| compound | space group | system | expt. | functional | remark | volume [Å³/atom] |
|---|---|---|---|---|---|---|
| α-GeTe | R3m | at 1.5 GPa | GeTe (Fm-3m) at ambient pressure: volume 26.81 Å³/atom (diffraction) | SevenNet-l3i5 (machine-learned potential) | - | 27.0 |
| monoclinic Sc₂GaAl₃N₆ | C2/m | - | - | DFT (PBE) | - | 9.8 |
| tetragonal K₂TaNbSe₆ | P4/mmm | - | - | WC | - | 26.1 |
| trigonal NiZnSn₂ | P-3m1 | pressure: 5 GPa | - | DFT (r2SCAN) | - | 18.1 |
| tetragonal MnCoPd₃Ni₃ | P-4m2 | [001] axis strained uniaxially by +2% | - | SevenNet-l3i5 (machine-learned potential) | - | 13.0 |
| orthorhombic Ag₁₁CuSn₄ | Amm2 | biaxial ε∥ = +0.8%, (001) plane | - | PET-OMat-S (machine-learned potential) | - | 19.2 |
| orthorhombic In₂B₂P₃As | Pmm2 | - | - | WC | - | 18.4 |
| tetragonal SrTiO3 | I4/mcm | -1.5% biaxial strain in the (001) plane | unstrained SrTiO3 (I4/mcm): volume 11.84 Å³/atom (diffraction) | PET-OMat-S (machine-learned potential) | - | 12.0 |
| triclinic Ba₂Ni₇F₁₈ | P-1 | - | volume 12.36 Å³/atom (diffraction) | PBE+U | - | 12.7 |
| B2 NiSi | - | - | NiSi (Pnma): volume 12.10 Å³/atom (diffraction) | DFT (PBEsol) | - | 11.0 |
| GaP | R-3m | +3.6% biaxial strain in the (0001) plane | unstrained GaP (F-43m): volume 20.24 Å³/atom (diffraction) | DFT (r2SCAN) | - | 21.6 |
| tetragonal Ag₂HgI₄ | I-4 | biaxial ε∥ = +2.4%, (001) plane | unstrained Ag2HgI4 (I-4): volume 36.01 Å³/atom (diffraction) | GFN1-xTB (tight binding) | - | 38.1 |
| orthorhombic SiSe₂ | - | - | volume 28.25 Å³/atom (diffraction) | r2SCAN+D3(BJ) | - | 28.0 |
| MnMoC2 | P63/mmc | at 3 GPa | - | DFT (r2SCAN) | - | 9.1 |
| trigonal ordered Mg₀.₂Zn₀.₈O | P3m1 | [1-100] axis strained uniaxially by +1% | - | rigid-ion Morse (force field) | - | 11.7 |
| L12 Ni3Ge | Pm-3m | - | - | revTPSS | - | 10.8 |
| orthorhombic KYSn₂O₆ | Amm2 | input geometry with Cm symmetry | - | MACE-MPA-0 (machine-learned potential) | - | 13.7 |
| PtCuAl | I4mm | - | - | DFT (PBEsol) | - | 13.4 |
| hexagonal TiAl | P-6m2 | biaxial ε∥ = -0.8%, (11-20) plane | - | PET-OMat-S (machine-learned potential) | - | 16.5 |
| tetragonal Sr₅Ni₂BiO₁₀ | I4/mmm | - | - | PBE+U | - | 14.4 |
| orthorhombic CdZnSnO₄ | Imma | [100] axis strained uniaxially by -4.5% | - | DFT-LDA | - | 12.2 |
| fcc Ni | - | - | volume 10.94 Å³/atom (diffraction) | DFT (r2SCAN) | - | 10.5 |
| orthorhombic Sn₂WReS₈ | Pmm2 | - | - | PET-OMat-S (machine-learned potential) | doubtful: the cells may differ in a second way, such as a distortion that only some of them made, so their differences needn't come from the stated change | 21.4 |
| tetragonal Li₅TiNAs₂ | P4/mmm | - | - | DFT (r2SCAN) | - | 13.7 |
| tetragonal ordered TiGa₀.₅Al₀.₅ | P4/mmm | biaxial ε∥ = +0.75%, (001) plane | - | MACE-MPA-0 (machine-learned potential) | - | 16.0 |
| orthorhombic Li₂SiO₃ | Cmc2₁ | biaxial ε∥ = -3.6%, (001) plane | unstrained Li2SiO3 (Cmc21): volume 9.83 Å³/atom (298 K, diffraction) | PET-MAD-S 1.6+D3(BJ) (machine-learned potential) | - | 9.1 |
| marcasite FeS₂ | Pnnm | - | volume 13.61 Å³/atom (diffraction) | PET-OMat-S (machine-learned potential) | - | 13.6 |
| hexagonal W₂Al₅N₇ | P-6m2 | - | - | DFT (r2SCAN) | - | 9.3 |
| orthorhombic ZrTaGe₂ | Pmm2 | - | - | DFT (PBE) | - | 18.4 |
| tetragonal KHF₂ | - | - | volume 13.68 Å³/atom (diffraction) | DFT (PBE) | - | 14.2 |
| trigonal Ga₄TeSe₂S | P3m1 | - | - | MACE-MPA-0+D3(BJ) (machine-learned potential) | - | 25.3 |
| tetragonal Li₂ZnSnSe₄ | I-4 | biaxial ε∥ = -1%, (001) plane | unstrained Li2ZnSnSe4 (Pc): volume 24.45 Å³/atom (296 K, diffraction) | optB88-vdW | - | 25.1 |